Calculated properties

compound  space group  system  method  remark  result  measured
BaPbZr2O6  Amm2  at 12 GPa  SCAN  doubtful  reciprocal of the direction-averaged inverse hole effective mass 1.585 m0  -
ZnGeN2  R3m  -  optB88-vdW  -  volume 12.1 Å³ per atom  ZnGeN2 (Pna21): volume = 11.40 Å³/atom (diffraction)
Ag2CaO2  C2/c  -  revPBE  -  volume 19.2 Å³ per atom  -
BaSrHfPbO6  Pmm2  -  HSE  -  calculated smallest valence-to-conduction band gap at the same k-point 2.962 eV  -
PdAuSn8  C222  +2% biaxial strain in the (001) plane  r²SCAN  -  ⟨σ_∥⟩ (tension positive) 1.626 GPa  -
tetragonal WO3  P4/ncc  -  PET-OMAD-S (machine-learned potential)  -  energy per atom referenced to the P-421m structure 1.72 meV atom⁻¹  -
NaMnOF3  P2_1  -  r²SCAN  -  largest atomic spin magnetic moment 2.930 μ_B  -
BiBr3  P-31m  -  DFT-LDA  -  conduction-band effective mass 0.46 m0  -